First-principles data

We ran r²SCAN+D4 on Ga2BP3 (space group Imm2, No. 44) (remark: without LO-TO splitting) and found that its highest optical phonon frequency at Γ is 699 1/cm. We ran r²SCAN on Ge2SeTe (space group P4/mmm) (at 1.5 GPa) (remark: without LO-TO splitting) and found that its highest optical phonon frequency at Γ is 93 1/cm. When TiWAl10 (space group P312, No. 149) is calculated with EAM (force field) (remark: without LO-TO splitting), the highest optical phonon frequency at Γ is 285 1/cm. Experiment gives unstrained SiC (3-layer polytype, F-43m) a highest zone-centre phonon of 795 cm⁻¹ (Raman). We ran PBEsol on rock-salt SiC (uniaxial [111] strain of +2.4%) (remark: without LO-TO splitting) and found that its highest optical phonon frequency at Γ is 413 1/cm.